Q: What does HISS give for AuRb5I4 (space group I4/mmm) (on the lattice of Cs5AuI4)?
A: The calculated E_g (direct) is 3.523 eV.

Task: estimate the PET-OMat-S (machine-learned potential) result for ZnCd3S3Te (space group P3m1) (-1.5% biaxial strain in the (0001) plane).
Answer: strain energy E_s 2.930 meV per atom and average in-plane stress (tensile positive) -1.178 GPa

Q: What does r²SCAN give for Fe8SbAs2P (space group Imm2)?
A: The calculated VBM–CBM gap is 0.00 eV.

Experiment gives NbS (P-6m2) a volume of 15.55 Å³/atom (diffraction).
Task: estimate the PET-OMat-S (machine-learned potential) result for NbS (space group P-6m2).
Answer: mean atomic volume 15.8 A^3/atom

Q: What does GGA-PBEsol give for Ni3Al2Bi (space group P-6m2)?
A: The mean atomic volume is 15.5 A^3/atom.

Task: estimate the MACE-MPA-0 (machine-learned potential) result for Ir6Hf2C (space group Fm-3m).
Answer: mean atomic volume 14.4 A^3/atom

Q: What does r²SCAN give for GaNi4Ti (space group C2/m)?
A: The cell parameter a is 8.304 Å, the lattice parameter b is 3.380 Å, the unit cell dimension c is 5.307 Å, the ρ is 8.336 g/cm³, the average nearest-neighbor distance ⟨d_NN⟩ is 2.500 Å and the mean nearest-neighbour (NN) distance of titanium for a coordination number of 12 is 2.551 Å.

Task: estimate the vdW-DF2 result for Nb2Co2GaSb (space group I-42d).
Answer: m_h* (harmonic average over directions) 0.530 m_0